Computed values

GW (G0W0 from LDA) run on CdI2-type tin diselenide finished: calculated minimum direct band gap = 1.232 eV [observed: smallest direct gap = 1.97 eV (CdI2 type, single crystal, 77 K, allowed direct transitions, optical absorption edge)]
r2SCAN+rVV10 run on ScBa2TaO6 (scandium barium tantalum oxide) (#25) finished: calculated minimum direct band gap = 1.663 eV [observed: ScBa2TaO6 (Fm-3m): band gap = 4.66 eV (powder, diffuse reflectance)]
HSE06@PBE run on tantalum pentoxide (#59), +2.4% equibiaxial strain in (001) finished: calculated minimum direct band gap = 4.553 eV [observed: unstrained Ta2O5 (Amm2): band gap = 4.0 eV (powder, diffuse reflectance)]
PBE+D3 run on cadmium antimonide (#61) (remark: doubtful: the gap is so narrow that the bands may be crossed or inverted) finished: calculated minimum direct band gap = 0.339 eV
HSE03 run on YAlN2 (yttrium aluminum nitride) (#123), lattice fixed to that of ScAlN2 (remark: doubtful: the step to a band edge, which was taken from another method's bands, may not hold here) finished: calculated minimum direct band gap = 1.216 eV
GGA-PBE run on SnGeS4, free-standing 2D crystal, in-plane uniaxial ε = +1%, ⊥ shortest lattice translation finished: calculated minimum direct band gap = 1.206 eV
rSCAN run on Ge3Sn3N8 (#166) finished: calculated minimum direct band gap = 0.930 eV
HSE06@PBE run on cesium aluminum molybdate (#164), P = 1.5 GPa finished: calculated minimum direct band gap = 5.760 eV
optB88-vdW run on Sr3ZrHf2O9 (P4/mmm), +3% biaxial strain in the (001) plane finished: calculated minimum direct band gap = 3.567 eV
PBE+D3 run on SnSi3C4 (#38) finished: calculated minimum direct band gap = 1.335 eV
GGA-PBE run on GaAlN2 (gallium aluminum nitride) (#156) finished: calculated minimum direct band gap = 2.749 eV
GGA-PBEsol run on TiSn2Se6 (titanium tin selenide), free-standing 2D crystal, uniaxial Δa/a0 = +3% at fixed transverse dimensions, with a the shortest lattice vector (remark: doubtful: the gap is so narrow that the bands may be crossed or inverted) finished: calculated minimum direct band gap = 0.474 eV
PBE0+D3(BJ)-ATM run on KMgScN2 (potassium magnesium scandium nitride) (#115), uniaxial strain ∥ [001]: +0.8% finished: calculated minimum direct band gap = 4.161 eV
r²SCAN run on Cs2Ag2TiSe4 (P42/mcm) finished: calculated minimum direct band gap = 1.846 eV
PBE0 run on GeSi2O6 (C2), -0.8% uniaxial strain along [001] finished: calculated minimum direct band gap = 7.420 eV
HSE06@PBE run on Zn5MgSe3Te3 (#156), +1.12% [11-20]/[0001] shear strain finished: calculated minimum direct band gap = 1.549 eV
LDA run on InAl3N4 (indium aluminum nitride) (#6) finished: calculated minimum direct band gap = 2.020 eV
HSE06@PBE run on beta-gallium selenide finished: calculated minimum direct band gap = 1.593 eV [observed: smallest direct gap = 1.97 eV (powder, diffuse reflectance)]
WC run on MgCdPb2O4 (Pm) finished: calculated minimum direct band gap = 1.878 eV
GGA-PBE run on BiSbSe3, free-standing 2D crystal finished: calculated minimum direct band gap = 1.066 eV
GGA-PBEsol run on Pb2ZnI6 (P3m1) finished: calculated minimum direct band gap = 1.709 eV
HSE run on HgCd2S2Se (#156), +1.6% equibiaxial strain in (0001) finished: calculated minimum direct band gap = 0.868 eV
vdW-DF-C09 run on cubic perovskite sodium niobate finished: calculated minimum direct band gap = 2.325 eV [observed: NaNbO3 (Pbcm): smallest direct gap = 4.45 eV (295 K, spectroscopic ellipsometry)]
GW (G0W0 from PBEsol) run on YScIn2N4 (yttrium scandium indium nitride) (#8) finished: calculated minimum direct band gap = 1.849 eV
GGA-PBEsol run on ZnBaCO3F2 (#176), +1.5% equibiaxial strain in (10-10) finished: calculated minimum direct band gap = 4.971 eV
HSE06+D3(BJ) run on InGaSe2 (indium gallium selenide), free-standing 2D crystal, in-plane uniaxial ε = -0.8%, ⊥ shortest lattice translation finished: calculated minimum direct band gap = 2.374 eV
GW (G0W0 from PBE) run on SnSi4C5 (#156), P = 6 GPa finished: calculated minimum direct band gap = 3.016 eV
r²SCAN run on clinoenstatite (magnesium metasilicate) (#14) finished: calculated minimum direct band gap = 5.644 eV [observed: MgSiO3 (enstatite, Pbca): band gap = 8.8 eV (300 K, normal-incidence specular reflectance)]
LDA (VWN) run on α-magnesium chloride (#166), +1.2% equibiaxial strain in (0001) finished: calculated minimum direct band gap = 5.029 eV [observed: unstrained MgCl2 (R-3m): band gap = 9.2 eV]
HSE06@PBE run on AlBN2 (#51) finished: calculated minimum direct band gap = 4.016 eV
GW (G0W0 from LDA) run on titanium dioxide (#137) finished: calculated minimum direct band gap = 3.958 eV [observed: TiO2 (anatase, I41/amd): smallest direct gap = 3.5 eV]
HSE03 run on Sc2Bi2Se3Te3 (#8) finished: calculated minimum direct band gap = 0.756 eV